In experiments on unstrained Te (P3121), the volume is 33.94 Å³/atom (diffraction). With PBE+D3(BJ), we obtain for t-tellurium (-2% uniaxial strain along [11-20]) an atomic volume of 32 Å3/atom. Calculations on Na2OsSe4 in P-62m with SevenNet-l3i5 (machine-learned potential) yield an elastic stiffness c44 of 11.10 GPa. Calculations on a sheet of CdBr2 with PBEsol yield a lowest ω_opt(Γ) (< 0 if imaginary) of 74.53 cm⁻¹. With PBEsol, we obtain for HfCrFe2 in P4/mmm (-3.6% uniaxial strain along [001], other dimensions held) an average nearest-neighbor distance ⟨d_NN⟩ of 2.441 Å, a shortest bond length from Hf to its first coordination sphere of 2.706 Å and a first-shell Hf bond distance (max.) of 2.800 Å. With PBEsol, we obtain for TiGaAl in I4_1md (+3% uniaxial strain along [001]) an atomic volume of 16 Å3/atom. With AM05, we obtain for ordered Cd0.25Zn0.75S0.5Te0.5 in Cmm2 (+1.5% uniaxial strain along [001]) an atomic volume of 25 Å3/atom. Calculations on GeSi2O6 in C222 (+0.5% uniaxial strain along [010]) with PBE yield a computed electronic band gap of 4.3 eV. When CdAl2S4 (I-4) is measured, the bulk modulus is 41.2 GPa (powder, 300 K, synchrotron X-ray diffraction in a diamond anvil cell). Calculations on spinel cadmium thioaluminate in Fd-3m with PBEsol yield a bulk modulus of 87 GPa. In experiments on unstrained ZnS (4-layer polytype, P63mc), the volume is 19.81 Å³/atom (diffraction). With LDA, we obtain for 4H-zinc sulfide (+1.6% biaxial strain in the (10-10) plane) an atomic volume of 19 Å3/atom. As measured, HfC (NaCl type, Fm-3m) at ambient pressure has a Debye temperature of 552 K (from elastic constants). As measured, HfC (rock salt, Fm-3m) at ambient pressure has a Poisson's ratio of 0.17. With PBEsol, we obtain for NaCl-type hafnium carbide (at 3 GPa) a Hill-averaged Poisson ratio of 0.206, a polycrystalline P-wave velocity of 6.371 km s⁻¹, a polycrystalline transverse sound velocity of 3.876 km s⁻¹ and an elastic Debye temperature θ_D of 554.4 K. With PBE, we obtain for ordered In0.5Ga0.25Al0.25As in P3m1 a density of 4.889 g/cm^3, an average nearest-neighbor distance ⟨d_NN⟩ of 2.552 Å, a cell length a of 4.205 Å, a lattice constant c of 13.89 Å and a mean As-site bond distance (CN = 4) of 2.586 Å. Calculations on ordered PtGe0.5Si0.5 in Pm (at 2 GPa) with PBEsol yield a cell length a of 5.665 Å, a b-axis length of 3.621 Å, a lattice constant c of 11.99 Å, a density of 13.26 g/cm^3, an average nearest-neighbor distance ⟨d_NN⟩ of 2.445 Å and a shortest bond length from Pt to its first coordination sphere of 2.397 Å. With PBEsol, we obtain for ordered Sr0.5Ca0.5Cd2Sb2 in P-3m1 (+1% biaxial strain in the (0001) plane, other dimensions held) a DOS(E_F) of 0.021 states/eV per atom, an E(ε) − E(0) of 1.623 meV/atom and a ⟨σ_∥⟩ (tension positive) of 1.064 GPa. With r²SCAN, we obtain for LuBiAl2O6 in P4/mmm (on the lattice of LaBiAl2O6) an average nearest-neighbor distance ⟨d_NN⟩ of 2.038 Å and a mean Lu-site bond distance (CN = 12) of 2.646 Å. Calculations on cubic PbTiO3 in Pm-3m with GW (G0W0@LDA) yield a computed lowest direct band-gap energy E_dir of 2.822 eV. Calculations on MoSeTe in Pm (+1.6% biaxial strain in the (001) plane, other dimensions held) with vdW-DF-C09 yield an electron effective mass of 0.81 m₀. Calculations on ordered Rb0.5Li0.5CdCl3 in P4/mmm (at 3 GPa) with BLYP yield an electron effective mass of 0.26 m₀. Calculations on Fe3CoPd3Ni5 in Pmm2 with optB86b-vdW yield an enthalpy of formation of 0.0 eV/atom. With MACE-MPA-0 (machine-learned potential), we obtain for ordered AgCl0.8Br0.2 in C2/m a lowest ω_opt(Γ) (< 0 if imaginary) of 27.36 cm⁻¹. With LAK, we obtain for titanium nitride a mean density of states in a window of roughly ±0.2 eV centred on E_F of 0.428 states/eV per atom and a ⟨v_F⟩ of 7.051 10⁵ m/s. Calculations on a 2D form of ordered Sn0.5Si0.5S0.5Se1.5 (+2.4% biaxial strain in its plane) with PBEsol yield an E(ε) − E(0) of 12.61 meV/atom and a mean normal membrane stress (tension positive) of 2.213 N/m. With PBEsol, we obtain for PbZrO3 in P4mm an enthalpy of formation of -2.5 eV/atom. Calculations on RuCoNiSi6 in Imm2 with PBEsol yield an atomic volume of 13 Å3/atom. Calculations on Li2MnOF3 in C2/m with PBE+U yield a largest atomic spin magnetic moment of 3.900 μB. With PBE+U, we obtain for BeNi2O4 in Fd-3m a cell length a of 7.900 Å. With PBE0@PBE, we obtain for K3TaNb2O9 in Amm2 (+4.5% biaxial strain in the (100) plane, other dimensions held) a computed lowest direct band-gap energy E_dir of 5.607 eV. Calculations on MoCrC2 in P63/mmc (-1% biaxial strain in the (0001) plane) with PBEsol yield a (0001) out-of-plane strain of 0.512 %. Calculations on a 2D form of VSnSe4 (-0.75% biaxial strain in its plane) with PBE yield an average nearest-neighbor distance ⟨d_NN⟩ of 2.556 Å, a geometric thickness (center to center of the outermost atoms) of 3.159 Å, a shortest bond length from Se to its first coordination sphere of 2.509 Å and a first-shell Se bond distance (max.) of 2.739 Å. Calculations on Ag2Mg2CO in R3m with SevenNet-0 (machine-learned potential) yield an enthalpy of formation of -0.2 eV/atom. Calculations on In2Cu in Fm-3m (at 20 GPa, started as I4/mmm) with MACE-MPA-0 (machine-learned potential) yield an atomic volume of 18 Å3/atom. Calculations on Pb2TiSnO6 in P4/mmm with CHGNet 0.3.0 (machine-learned potential) yield an atomic volume of 13 Å3/atom. Calculations on ordered Ga0.25Al0.75N in Cm (-0.75% biaxial strain in the (001) plane) with LDA yield an electron effective mass of 0.30 m₀.